Simulation summary

compound & symmetry & case & method & volume [Å³/atom] & measured \\
\hline
L12 Pd$_3$Ti & - & +0.75% biaxial strain in the (111) plane & r2SCAN+rVV10 & 14.8 & unstrained Pd3Ti (Pm-3m): volume = 13.94 Å³/atom (diffraction) \\
Mo$_3$N & R-3c, no. 167 & - & r2SCAN+SOC & 13.1 & - \\
Pt3Se4Te2 & P3m1 & +1.6% uniaxial strain along [11-20] & HSE06+D3(BJ) & 20.3 & - \\
GaIrCa$_2$N & P4/mmm, no. 123 & - & MACE-MPA-0 (machine-learned potential) & 19.6 & - \\
Nb$_2$C & P-3m1, no. 164 & - & DFT (r2SCAN) & 14.1 & - \\
Cu2HgSiSTe3 & Cm & - & HSE03 & 26.0 & - \\
Rb2BaSn2Te4 & C2/m & - & MS1 & 41.3 & - \\
ordered Ge$_{0.25}$Si$_{0.75}$ & P3m1, no. 156 & - & PET-MAD-S 1.6 (machine-learned potential) & 20.8 & - \\